Simulation summary

Ni<sub>3</sub>CdO<sub>4</sub> [Pm-3m] was studied in TPSS, where its net moment equals 0.75 μB/atom. Within r2SCAN+D3(BJ), ZnMgNBr [R3m] (under an applied pressure of 0.5 GPa) is found to have a hole mass (harmonic mean over directions) of 0.676 m_e. Within DFT-PBE, D022 Pt<sub>3</sub>V [I4/mmm] is found to have a net moment of 0.14 μB/atom. Experimentally, Pt3V (I4/mmm) has a saturation moment per atom of 0.025 μB (4.2 K, high-field magnetization to 150 kOe). PbTaS<sub>2</sub> [P6<sub>3</sub>/mmc] was studied in DFT (LDA), where its energy of formation equals -1.04 eV/atom. Within DFT (LDA), SnGeS<sub>2</sub> [P4/nmm] is found to have an energy of formation of -0.35 eV/atom. Within DFT-HSE06, Al<sub>4</sub>In<sub>4</sub>N<sub>5</sub>P<sub>3</sub> [Pm] (remark: doubtful: the step to a band edge, which was taken from another method's bands, may not hold here) is found to have a calculated band gap of 0.00 eV. thorium(IV) oxide [P4<sub>2</sub>/mnm] was studied in SevenNet-l3i5 (machine-learned potential), where its energy of formation equals -3.71 eV/atom. Experiment gives ThO2 (fluorite, Fm-3m) a formation enthalpy of -1226.4 kJ/mol (298 K, combustion calorimetry). Within DFT-PBE, SrHfSb2Te2 [P4mm] is found to have a volume of 28.9 Å³/atom. Within DFT (LDA), Ru<sub>4</sub>GeSi<sub>3</sub> [R3] is found to have a calculated smallest direct gap of 0.265 eV. Nb<sub>2</sub>Hf<sub>2</sub>CN<sub>3</sub> [Pm] ((001) biaxial strain, ε<sub>∥</sub> = +1.5%, ε<sub>⊥</sub> = 0) was studied in DFT-PBEsol, where its density of states within about 0.2 eV of the Fermi level equals 0.318 states/eV per atom, its energy relative to the unstrained cell equals 10.09 meV/atom and its mean in-plane stress, positive in tension equals 9.636 GPa. Within DFT-PBEsol, Ni<sub>3</sub>PdSi<sub>4</sub> [Pm] (-1% [001] uniaxial strain) is found to have a volume of 12.5 Å³/atom. Hg<sub>2</sub>Cd<sub>4</sub>SeTe<sub>5</sub> [P3m1] was studied in MACE-MPA-0 (machine-learned potential), where its energy of formation equals -0.40 eV/atom. Within PBE+D3, In<sub>2</sub>AsSb [P-4m2] ((001) biaxial strain, ε = +1%) is found to have a calculated band gap of 0.00 eV. In the lab, InAs0.50Sb0.50 (alloy, zinc blende, F-43m) shows a band gap of 0.11 eV (film, 5 K, magneto-infrared transmission). Ga4Al2PAs5 [P3m1] was studied in GFN1-xTB (tight binding) (remark: without LO-TO splitting), where its top optical phonon equals 348 cm-1. Within DFT-PBEsol, Zn<sub>5</sub>Pr [P6/mmm] (remark: doubtful) is found to have a density of states within about 0.2 eV of the Fermi level of 1.758 states/eV per atom. PtCoBaAs<sub>2</sub> [I-4m2] (using the BaCoNiAs<sub>2</sub> cell parameters) was studied in DFT-PBEsol, where its mean distance to the nearest neighbour equals 2.580 Å and its mean distance from the Pt site to its 4 nearest neighbours equals 2.405 Å. Within DFT-PBEsol, HfZrC2 [P4/mmm] (-1.2% uniaxial strain along [001]) is found to have a mean transverse strain of 0.214 %. Within DFT-PBEsol, iron palladium [P3m1] is found to have an energy of formation of 0.05 eV/atom. SnZrSr<sub>2</sub>O<sub>6</sub> [I4/m] ((100) biaxial strain, ε = -0.8%) was studied in DFT-PBEsol, where its calculated band gap equals 4.18 eV. M'-type yttrium orthotantalate (+2% [001] uniaxial strain) was studied in HSE06@PBE, where its calculated band gap equals 5.94 eV. In the lab, YTaO4 (P2/c) shows an optical gap of 5.1 eV (at an unstated temperature, from absorption and luminescence, on a powder). Al<sub>2</sub>PAs [P3m1] ((0001) biaxial strain, ε = +1.5%) was studied in GW (G0W0 from PBE), where its calculated band gap equals 2.07 eV. Within DFT-PBE, Sb [Pm-3m] (at 3 GPa) is found to have a lattice constant a of 3.051 Å, a density of 7.117 g/cm³, a mean distance to the nearest neighbour of 3.051 Å, a shortest distance from Sb to its first shell of neighbours of 3.051 Å, a longest distance from Sb to its first shell of neighbours of 3.051 Å and a change in volume of -4.900 %. Measurements on Sb (Pm-3m) at ambient pressure find a = 3.16 Å (diffraction). Measurements on Sb (rhombohedral, R-3m) at ambient pressure find a density of 6.7 g/cm³ (293 K). Within CHGNet 0.3.0 (machine-learned potential), AlGaIn2Se6 [R3] (+3% strain along [0001], no Poisson relaxation) is found to have an energy relative to the unstrained cell of 2.982 meV/atom and a uniaxial stress, positive in tension of 1.165 GPa. Within PW91, LuLaO<sub>2</sub>S [P3m1] ((0001) biaxial strain, ε = +0.75%) is found to have a calculated band gap of 2.65 eV. Within DFT-PBEsol, columbium [Fm-3m] is found to have a density of states within about 0.2 eV of the Fermi level of 1.525 states/eV per atom, a mean Fermi velocity of 5.014 10⁵ m/s and an energy relative to the bcc structure of 345.1 meV/atom. K2PdAs2 [Cmcm] was studied in DFT-PBE, where its lowest optical phonon at the zone centre (negative if imaginary) equals 40.70 cm⁻¹. Within PET-OMAD-S (machine-learned potential), γ-titanium monoaluminide is found to have an energy relative to the P3m1 structure of -296.3 meV/atom. Within DFT-PBEsol, hafnium titanate [I-4m2] ((001) biaxial strain, ε = +1.2%) (remark: without LO-TO splitting) is found to have a top optical phonon of 655 cm-1. Mg<sub>8</sub>YCs [C2/m] was studied in DFT-r2SCAN (remark: doubtful: it includes the strain energy of another functional's geometry), where its energy of formation equals 0.17 eV/atom. ReW<sub>2</sub>O<sub>9</sub> [Cmmm] was studied in DFT (LDA) (remark: doubtful: it includes the strain energy of another functional's geometry), where its energy of formation equals -2.32 eV/atom. Within DFT-PBEsol, Ge<sub>2</sub>CO<sub>6</sub> [C2] ((001) biaxial strain, ε = +1.6%) is found to have a longest distance from C to its first shell of neighbours of 1.399 Å and a strain normal to the (001) plane of -1.277 %. AlGa<sub>2</sub>InSb<sub>4</sub> [Pmm2] was studied in DFT-PBEsol, where its volume equals 30.2 Å³/atom.